First-principles data

Fe9Co5Ni2 [P4/mmm], -1.2% uniaxial strain along [100]
functional: GGA-PBEsol
calculated energy band gap: 0.0 eV

Cl6 K5 Rb1 [C2/m], ε_biax = +0.75% in the (100) plane
functional: PBE+D3
V/N: 34 Å³ per atom

Cd6 Se1 Te5 [Cmmm]
functional: r²SCAN
E_f: -0.4 eV atom⁻¹

low cristobalite (silicon dioxide), under 6 GPa
functional: r²SCAN+rVV10
V/N: 11 Å³ per atom
observed: SiO2 (P41212) at ambient pressure: volume 14.27 Å³/atom (diffraction)

Br1 In2 Ni3 P1 [R3m], ε_biax = -1% in the (0001) plane
functional: GGA-PBEsol
V/N: 16 Å³ per atom

Mg1 O8 Sn1 Ta2 [Amm2], ε_biax = +1% in the (010) plane
functional: PET-OMat-S (machine-learned potential)
V/N: 14 Å³ per atom

MgZnO2 [P3m1], P3m1 order with 17% unlike pairs
functional: GGA-PBE
E_f: -2.0 eV atom⁻¹

Hf2Zr2SnS10 [P-3m1], -0.75% biaxial strain in the (0001) plane
functional: GGA-PBEsol
average electron effective mass: 0.51 m_0

zinc-blende Si₀.₅Ge₀.₅ [F-43m]
functional: PBE+SOC
total energy with respect to the Pmm2 structure: 5.53 meV atom⁻¹

Cd1 Pb1 Se2 [R3m]
functional: PBEsol+D3(BJ)
average electron effective mass: 0.47 m_0

B4 C2 Cr5 [Cmmm]
functional: GGA-PBE
V/N: 8 Å³ per atom

Ga2B2N3Sb [Pmm2]
functional: PET-OMAD-S (machine-learned potential)
remark: doubtful: it includes the strain energy of another functional's geometry
E_f: -0.2 eV atom⁻¹

hafnon (hafnium orthosilicate), [100], [001] shear strain component = +1.12%
functional: PET-OMat-S (machine-learned potential)
remark: without LO-TO splitting
highest phonon wavenumber at q = 0 (without LO–TO splitting): 991 cm⁻¹
observed: unstrained HfSiO4 (I41/amd): highest zone-centre phonon 1022 cm⁻¹ (powder, Raman spectroscopy)

I2 Te2 Zr1, atomically thin sheet
functional: r²SCAN+SOC
IP: 5.4 eV

ETO [Pm-3m]
functional: HSE
magnetization M: 1.4 μB/atom
observed: EuTiO3 (I4/mcm): saturation moment per atom 1.386 μB (powder, in a saturating field, 1.3 K, saturation magnetisation above 1.4 T)

ordered AlSb₀.₇₅P₀.₂₅ [P-43m], ε_biax = -3% in the (001) plane
functional: PET-OMat-S+D3(BJ) (machine-learned potential)
V/N: 26 Å³ per atom

Ag1 Co9 [Amm2]
functional: GGA-PBE
magnetization M: 1.5 μB/atom

Cd1 Se1 Te1 Zn1 [P3m1]
functional: PET-OMat-S (machine-learned potential)
wavenumber of the lowest-lying optical phonon at the Brillouin zone centre (negative if imaginary): 34.74 cm⁻¹

Li2 Nb1 O6 Ta1 [R-3], uniaxially strained by -3.6% along [0001], zero transverse strain
functional: GGA-PBEsol
wavenumber of the lowest-lying optical phonon at the Brillouin zone centre (negative if imaginary): -98.32 cm⁻¹
one-third of the trace of the high-frequency dielectric tensor: 5.899
direction-averaged n(0): 2.429
signed birefringence (nε − nω): 0.062

ordered Sc₀.₂₅Al₀.₇₅N [Pm-3m], uniaxially strained by +3% along [110], zero transverse strain
functional: GW (G0W0 from PBE)
calculated lowest direct band-gap energy E_dir: 3.276 eV

Cd1 Mg1 O4 Zn2 [P3m1], P3m1-type order, 40% pairs of dissimilar atoms
functional: GGA-PBEsol
V/N: 13 Å³ per atom

3R-silver aluminum oxide, ε_[0001] = -1.2%, uniaxial
functional: PET-OMat-S (machine-learned potential)
V/N: 11 Å³ per atom
observed: unstrained AgAlO2 (P63/mmc): volume 11.09 Å³/atom (diffraction)

ordered W₀.₅Mo₀.₅Te₂, atomically thin sheet, -1.2% in-plane biaxial strain
functional: HSE03
calculated lowest direct band-gap energy E_dir: 1.548 eV

Ni3 Sn4 [C2/m], uniaxially strained by +1% along [010], zero transverse strain
functional: DFT-LDA
near-Fermi-level density of states (DOS, window half-width ≈ 0.2 eV): 0.465 states/eV per atom

Re1 Se1 Te1 [P6₃mc]
functional: DFT-LDA
calculated energy band gap: 0.0 eV

CrGa4 [Im-3m]
functional: r²SCAN
near-Fermi-level density of states (DOS, window half-width ≈ 0.4 eV): 0.131 states/eV per atom

Ca3 Cl2 Cu2 O4 [I4/mmm]
functional: rev-vdW-DF2
E_f: -2.2 eV atom⁻¹

WMo2N3 [C2/m], C2/m order with 50% unlike pairs
functional: optB88-vdW
near-Fermi-level density of states (DOS, window half-width ≈ 0.4 eV): 0.465 states/eV per atom

Ge8 Hf9 Ni5 [Immm]
functional: GGA-PBE
E_f: -0.7 eV atom⁻¹

cadmium sulphide [R3m], initial space group R3m, form 2
functional: GGA-PBE
V/N: 26 Å³ per atom
observed: CdS (F-43m): volume 24.81 Å³/atom (diffraction)

Ga1 O3 Sc1 [R32]
functional: SevenNet-l3i5 (machine-learned potential)
stiffness matrix element C44: 66.65 GPa
Poisson's ratio (Voigt–Reuss–Hill average): 0.320
longitudinal sound velocity vl (polycrystalline): 7.566 km/s
aggregate shear-wave velocity VS: 3.897 km/s
θD from elastic constants: 583.9 K

Li2 S6 Ta1 V1 [R3]
functional: GGA-PBEsol
average electron effective mass: 0.49 m_0